{"formula": "tetragonal K2SnBr6", "sg": "P4/mnc", "case": "-1.2% biaxial strain in the (001) plane", "xc": "DFT-PBE", "cell volume per atom [Å³/atom]": 35}
{"formula": "FePtPdNi", "sg": "Pmmm, #47", "xc": "DFT-PBE", "cell volume per atom [Å³/atom]": 14}
{"formula": "CrTi3ZrN5", "sg": "I4mm", "case": "-0.8% biaxial strain in the (001) plane", "xc": "PET-OMat-S (machine-learned potential)", "cell volume per atom [Å³/atom]": 10}
{"formula": "GeO2", "sg": "Fm-3m", "xc": "WC", "cell volume per atom [Å³/atom]": 9, "expt.": "GeO2 (P42/mnm): volume = 9.20 Å³/atom (diffraction)"}